Simulation summary

crystal; symmetry; case; method; remark; result; experimental value
MoTe4Br; -; neutral Te vacancy (VTe) (site 1 of 4) in a sheet, 36-atom supercell; GGA-PBEsol; -; "height difference Δz between the highest and lowest atoms 4.502 Å; avg. 1NN radial relaxation around the defect (+ outward, − inward) -0.219 Å; largest atomic shift in the host crystal 0.501 Å"; -
trigonal ordered MoS0.5Se1.5; P3m1, no. 156; substitutional Sb impurity at the Se site (SbSe) (site 2 of 3), on 1 of 12 sublattice sites; MACE-MPA-0 (machine-learned potential); doubtful: it includes the strain energy of another functional's geometry; ΔE_sub 1.8 eV; -
CoNiSi4; C2/m; (001) surface, 12.8 Å film; DFT-LDA; -; surface energy γ 2.1 J/m2; -
Mg4TeSe3; P-43m; Sb substituting for Se, 1 in 12; HSE06+D3(BJ); -; "calculated largest energy gap near the Fermi level 1.206 eV; calculated E_LUMO − E_HOMO 0.633 eV; net spin magnetic moment per cell 1 μB; largest on-site spin moment 0.305 μB"; -
trigonal MoWSSe3; P3m1, no. 156; neutral Se vacancy (VSe) (site 3 of 3), 24-atom supercell; DFT-LDA; -; "calculated largest energy gap near the Fermi level 0.538 eV; calculated E_LUMO − E_HOMO 0.538 eV"; -
tetragonal AgO4I; I-42m, no. 121; -; HSE06@PBE; -; calculated Eg^dir 2.900 eV; -
monoclinic ordered Ga0.6Al0.4P; Cm, no. 8; -; HSE06@PBE; -; "calculated largest energy gap near the Fermi level 2.194 eV; calculated E_LUMO − E_HOMO 2.194 eV"; -
Mg3S2Se; P3m1; Te substituting for S (site 2 of 2), 1 in 8; LAK; -; "calculated largest energy gap near the Fermi level 3.449 eV; calculated E_LUMO − E_HOMO 3.449 eV"; -
HfNbC2; P-6m2; (11-20) surface, 4.8 Å film; GGA-PBE; -; "mean distance to the closest neighbouring atom 2.125 Å; distance between the top and bottom atomic planes of the slab 3.163 Å; smallest interatomic separation 2.059 Å"; -
orthorhombic perovskite sodium tantalum oxide (0 0 1); Pnma, no. 62; 5.5 Å thin film; HSE06 hybrid DFT; -; calculated Eg^dir 5.058 eV; bulk NaTaO3 (perovskite, Pnma): band gap 4.0 eV (approximate)
orthorhombic germanium(IV) sulfide (GeS2); Fdd2, no. 43; -; optB88-vdW; doubtful: it includes the strain energy of another functional's geometry; enthalpy of formation -0.4 eV/atom; GeS2 (P21/c): formation enthalpy -125 kJ/mol (at 298 K, by fluorine bomb calorimetry)
copper (Cu); -; (0 0 1) slab, 5.4 Å thin film; DFT-LDA; doubtful: it includes the strain energy of another functional's geometry; surface energy γ 1.9 J/m2; Cu (fcc, Fm-3m): mean surface energy 1.7 J/m²
monoclinic Sr2MgB2O6 (1 0 0); C2/m, no. 12; 11.8 Å thin film; GGA-PBEsol; -; surface energy γ 1.0 J/m2; -
tetragonal ordered AlP0.4As0.6 (1 0 0); I-4m2, no. 119; 5.9 Å thin film; DFT-LDA; doubtful: it includes the strain energy of another functional's geometry; surface energy γ 1.0 J/m2; -
monoclinic WMo2VS3O5; Cm, no. 8; -; PBE+D3(BJ); -; volume 14 Å3/atom; -
IrPtO4; P-421m; (100) surface, 6.9 Å film; GGA-PBE; -; DOS within ~0.2 eV of EF 0.833 states/eV per atom; -
cubic Co3IrC; Pm-3m, no. 221; -; PET-OMat-S (machine-learned potential); -; volume 11 Å3/atom; -
orthorhombic Mo3ReTe8; Pmm2, no. 25; substitutional Sb impurity at the Te site (SbTe) (site 4 of 4), 12.5% Sb substitution; GGA-PBE; -; DOS within ~0.4 eV of EF 0.497 states/eV per atom; -
alpha-Bi2Pd; C2/m; (010) surface, 6.5 Å film; PW91; -; electron work function 4.1 eV; -
monoclinic RuNiSi2 (1 0 0); P21, no. 4; 9.1 Å thin film; r2SCAN meta-GGA; -; electron work function 4.5 eV; -
cubic KIn2Ga; F-43m, no. 216; -; MACE-MPA-0 (machine-learned potential); -; "arithmetic mean of the Voigt and Reuss shear moduli 2.82 GPa; Young's modulus E in the Hill approximation 8.13 GPa; frequency of the highest optical mode at Γ in the computed cell 153.3 cm⁻¹; Poisson's ratio (Hill) 0.439"; -
orthorhombic AuCuCd2Pb2 (1 1 0); F222, no. 22; 4.8 Å thin film; revPBE+D3(BJ); doubtful: it includes the strain energy of another functional's geometry; surface energy γ 1.1 J/m2; -
orthorhombic CdB4Sn; Pmmm, no. 47; -; GGA-PBEsol; -; DOS within ~0.4 eV of EF 0.254 states/eV per atom; -
rhombohedral GeBi2SeTe3; R3m, no. 160; -; LAK; doubtful: it includes the strain energy of another functional's geometry; enthalpy of formation -0.1 eV/atom; -
Cd2TeSe; P-4m2; -; PET-MAD-S 1.6+D3(BJ) (machine-learned potential); -; "arithmetic mean of the Voigt and Reuss shear moduli 13.38 GPa; Young's modulus E in the Hill approximation 36.44 GPa; CdTe–CdSe mixing energy (F-43m endmembers as reference) 13.73 meV per atom; Poisson's ratio (Hill) 0.361; polycrystalline longitudinal sound velocity 3.289 km s⁻¹; vt (polycrystal) 1.532 km s⁻¹"; -
orthorhombic CoCu3 (0 0 1); Cmcm, no. 63; 7.0 Å thin film; r2SCAN meta-GGA; -; magnetic moment 0.5 μB per atom; -
monoclinic Ge3Sn2SiN8; Pm, no. 6; -; GGA-PBE; -; "density 5.154 g/cc; mean distance to the closest neighbouring atom 1.848 Å; cell parameter a 8.253 Å; b-axis lattice constant 3.184 Å; length of lattice vector c 8.332 Å; conventional unit cell angle β 118.8 degrees"; -
ZrSnS4; P2/m; sheet, 3 layers; HSE06 hybrid DFT; -; valence band maximum below the vacuum level 7.2 eV; -
PbCdSSe; R3m; -; rev-vdW-DF2; doubtful: it includes the strain energy of another functional's geometry; enthalpy of formation -0.5 eV/atom; -
rhombohedral PbCdTe2; R-3m, no. 166; neutral Cd on the Te site (CdTe), 28-atom cell, μi = μi(pure element); r2SCAN meta-GGA; -; formation enthalpy 2.0 eV; -
rhombohedral Cd5Sn; R32, no. 155; neutral Cd vacancy (VCd) (next to 10 Cd and 2 Sn), 24-atom host supercell, Sn-rich regime; MACE-MPA-0 (machine-learned potential); -; formation enthalpy 0.2 eV; -
monoclinic GeSi2O6; C2, no. 5; -; GGA-PBEsol; -; calculated VBM–CBM gap 4.3 eV; -